Formula & Space group & System & Functional & Result & expt. \\
\hline
hexagonal SmPdIn & #189 & - & r2SCAN & bulk modulus 90 GPa & - \\
cubic Be$_{15}$TiS$_{16}$ & #217 & - & r2SCAN & density 2.41 g/cm³; energy above competing phases 66 meV/atom; cohesive energy 4.58 eV/atom & - \\
triclinic Y$_{16}$Bi$_{15}$CoO$_{48}$ & #1 & - & r2SCAN & density 6.98 g/cm³; cohesive energy 5.53 eV/atom & - \\
Kurrol's salt (NaPO$_{3}$) & #14 & - & r²SCAN+rVV10 & volume 12.6 Å³ per atom & volume 13.00 Å³/atom (diffraction) \\
orthorhombic ordered GeSe$_{0.75}$S$_{0.25}$ & #31 & - & r2SCAN & energy of formation -0.16 eV per atom & - \\
cubic Cu$_{12}$As$_{4}$S$_{13}$ & #217 & - & r2SCAN & energy of formation -0.29 eV per atom & formation enthalpy -674 kJ/mol (at 298 K, by electromotive force measurements) \\
tetragonal Rb$_{2}$TcI$_{4}$Br$_{2}$ & #139 & (1 0 1) surface plane & the study of adsorption in HSE06 (starting from r²SCAN+rVV10's structures) & adsorption energy of CO by HSE06 -0.09 eV & - \\
orthorhombic Ba$_{2}$IrO$_{3}$ & #71 & face: (0 1 0) & a learned potential, on slabs that it relaxed and DFT didn't & mean surface energy of the equilibrium shape, from slabs that a learned potential relaxed and DFT didn't 0.86 J/m²; share of the equilibrium shape on its main form of face, from slabs that a learned potential relaxed and DFT didn't 33 %; flatness of the equilibrium shape, from slabs that a learned potential relaxed and DFT didn't 1.329; elongation of the equilibrium shape, from slabs that a learned potential relaxed and DFT didn't 1; sphericity of the equilibrium shape, from slabs that a learned potential relaxed and DFT didn't 0.88; share of the equilibrium shape on {010}, from slabs that a learned potential relaxed and DFT didn't 0.00 % & - \\